Simulation summary

With r2SCAN meta-GGA, we obtain for Au₂Li₇ (space group No. 162) a formation energy of -0.3 eV/atom.
With DFT (PBEsol), we obtain for Au₃PS₂Te₂ (space group No. 7) an average Au-site bond length (first coordination sphere) of 2.795 Å.
Calculations on U3Si (space group I4/mcm) with DFT (PBEsol) yield a cell volume per atom of 18 A^3/atom. As measured, it has a volume of 19.77 Å³/atom (diffraction).
With HSE06 hybrid DFT, we obtain for GeMg₂N₄Si (space group No. 121) a theoretical minimum vertical band gap of 3.969 eV.
Calculations on AsCaLi₂P (space group No. 107) (on the lattice of Li2BaAsP) with r2SCAN meta-GGA yield an average DOS within approximately ±0.2 eV of the Fermi level of 0.068 states/eV per atom.
Calculations on CdCs₄MgSi₂ (space group No. 12) with PET-MAD-S 1.6+D3(BJ) (machine-learned potential) yield a B0 of 15 GPa.
With DFT (PBEsol), we obtain for CdO₇Si₂Zr (space group No. 5) a reciprocal of the direction-averaged inverse hole effective mass of 2.067 m₀.
With r2SCAN+D3(BJ), we obtain for SSe₂Y₂ (space group No. 160) a cell volume per atom of 27 A^3/atom.